Simulation summary

| crystal | symmetry | system | functional | magnetic moment [Bohr magnetons per atom] | measured |
|---|---|---|---|---|---|
| CdVO₃ | Cmcm | initial space group Cmcm | B3LYP | 0.20 | CdVO3 (Pnma): net moment 0.2 μB/atom (roughly, at 2 K, by SQUID magnetometry, on a polycrystal) |